We ran r2SCAN+U on Cr2SiO4 (I41/amd) and found that its E_form is -2.39 eV atom⁻¹.

When monoclinic CoSnF8 (C2) is calculated with r2SCAN+U, the calculated minimum vertical gap between the valence and conduction bands is 1.64 eV.

We ran r2SCAN+U+rVV10 on CrMoI2Cl4 (Fdd2) and found that its volume per atom is 28.6 Å³/atom.

When orthorhombic Lu2ThS4 (Cmmm) is calculated with DFT (r2SCAN), the volumetric mass density is 7.30 g/cm^3, the E_hull (compound itself excluded from the hull) is 133 meV atom⁻¹, the cohesive energy (E_coh) is 5.88 eV atom⁻¹ and the D(EF) is 0.35 per eV per atom.

When rhombohedral LiCuTe (R-3m) is calculated with rev-vdW-DF2, the E_form is -0.45 eV atom⁻¹.

When monoclinic La4O5Se2 (C2/m) is calculated with r2SCAN+rVV10, the volumetric mass density is 6.24 g/cm^3, the E_hull (compound itself excluded from the hull) is 157 meV atom⁻¹ and the cohesive energy (E_coh) is 6.46 eV atom⁻¹.

We ran DFT (r2SCAN) on CrGa4 (Im-3m) and found that its E_form is -0.10 eV atom⁻¹.

We ran DFT (r2SCAN) on hexagonal U2TaC3 (P-6m2) and found that its total magnetic moment per atom is 0.27 μB per atom.

We ran r2SCAN+rVV10 on orthorhombic CsSrCl3 (Pnma) and found that its volume per atom is 32.8 Å³/atom.

We ran DFT (r2SCAN) on K3VO4 (I-42m) and found that its volumetric mass density is 2.60 g/cm^3 and its cohesive energy (E_coh) is 4.64 eV atom⁻¹.

When tetragonal Zn2SnSe4 (I-42m) is calculated with hybrid DFT (HSE06), the calculated bandgap energy is 2.06 eV.

We ran DFT (r2SCAN) on hexagonal Hf3Zr2FeSn3 (P6_3/mcm) and found that its E_form is -0.44 eV atom⁻¹.

When tetragonal TlCu4Se3 (P4/mmm) is calculated with DFT (r2SCAN), the E_form is -0.24 eV atom⁻¹.

When trigonal SrGeTeO6 (P312) is calculated with DFT (r2SCAN), the volumetric mass density is 5.24 g/cm^3, the E_hull (compound itself excluded from the hull) is -58 meV atom⁻¹ and the cohesive energy (E_coh) is 4.75 eV atom⁻¹.

We ran DFT (r2SCAN) on orthorhombic CaMgSi (Pnma) and found that its r2SCAN electronic dielectric constant is 15.83.

When tetragonal K3U4O12 (P4mm) is calculated with DFT (r2SCAN), the volumetric mass density is 6.73 g/cm^3, the E_hull (compound itself excluded from the hull) is 27 meV atom⁻¹ and the cohesive energy (E_coh) is 6.28 eV atom⁻¹.

We ran DFT (r2SCAN) on monoclinic NaPdSn2F11 (C2/m) and found that its largest local moment is 1.45 μ_B, its spontaneous magnetization is 0.00 T and its energy of the lowest non-ferromagnetic order relative to the ferromagnetic state is -12 meV per magnetic atom.

We ran DFT (r2SCAN) on orthorhombic TaNiGe (Pnma) and found that its rigidity modulus is 82.9 GPa and its Young's modulus E is 221 GPa.

We ran r2SCAN+rVV10 on trigonal Co2TiTa2Te4 (P-3m1) and found that its total magnetic moment per atom is 0.00 μB per atom.

We ran DFT (r2SCAN) on monoclinic MnV2O7 (C2) (element: H) and found that its avg. E_bind of interstitial H is 0.99 eV atom⁻¹, its volume expansion upon H insertion is 17.9 %, its number of H atoms inserted per formula unit is 2, its energy above competing phases after full H insertion is 21 meV atom⁻¹ and its average binding energy Eb of the hydrogen filling the structure is 0.99 eV.

When the (001) surface of NiSeS (P2/m) is calculated with PET-MAD, the transition-state energy for H2O dissociation (MLIP energies and geometries) is 1.50 eV, the MLIP molecular adsorption energy of H2O (MLIP-relaxed structures) is -0.33 eV and the machine-learned force field (MLFF) energy of side-by-side H2O dissociation products at MLFF-optimized geometries is 1.35 eV.

When triclinic K2Zn3Nb2S9 (P1) is calculated with DFT (r2SCAN), the volumetric mass density is 2.88 g/cm^3 and the E_hull (compound itself excluded from the hull) is 82 meV atom⁻¹.

When trigonal BaAlGeH (P3m1) is calculated with r2SCANh, the total magnetic moment per atom is 0.00 μB per atom.

We ran DFT (PBE) on HfIrSi (Pnma) and found that its volumetric mass density is 13.85 g/cm^3, its E_hull (compound itself excluded from the hull) is -153 meV atom⁻¹, its cohesive energy (E_coh) is 7.18 eV atom⁻¹ and its D(EF) is 0.63 per eV per atom.

When K2BaCrCl6 (P-1) is calculated with r2SCAN+rVV10, the volume per atom is 27.6 Å³/atom.

We ran HSEsol on orthorhombic Cs2Ba3GeCl4 (Immm) and found that its volume per atom is 37.5 Å³/atom.

When triclinic Fe3Cr7O16 (P1) is calculated with hybrid DFT (HSE06), the largest local moment is 3.93 μ_B and the spontaneous magnetization is 0.64 T.

We ran hybrid DFT (HSE06) on Mn3FeSe5 (P1) and found that its calculated bandgap energy is 0.21 eV.

When tetragonal FeO (I4_1/a) is calculated with r2SCAN+U, the largest local moment is 3.43 μ_B, the spontaneous magnetization is 0.00 T and the energy of the lowest non-ferromagnetic order relative to the ferromagnetic state is -31.4 meV per magnetic atom. Experimentally, FeO (Fm-3m) has an ordered moment of 4.03 μB (for Fe, for the composition Fe₀.₉₉O, at 8 K, by neutron diffraction, on a powder).

When rhombohedral EuSn(BO3)2 (R-3) is calculated with DFT (r2SCAN) (remark: the magnetic order is undecided), the largest local moment is 6.75 μ_B, the spontaneous magnetization is 0.68 T, the magnitude of the spin polarization at the Fermi level is 83 % and the energy of the lowest non-ferromagnetic order relative to the ferromagnetic state is -1 meV per magnetic atom.

When rhombohedral RbMg2Zn2As3 (R-3m) is calculated with hybrid DFT (HSE06), the calculated minimum vertical gap between the valence and conduction bands is 1.36 eV.

We ran DFT (PBE) on hexagonal Li3CeAl6 (P6/mmm) and found that its total magnetic moment per atom is 0.00 μB per atom.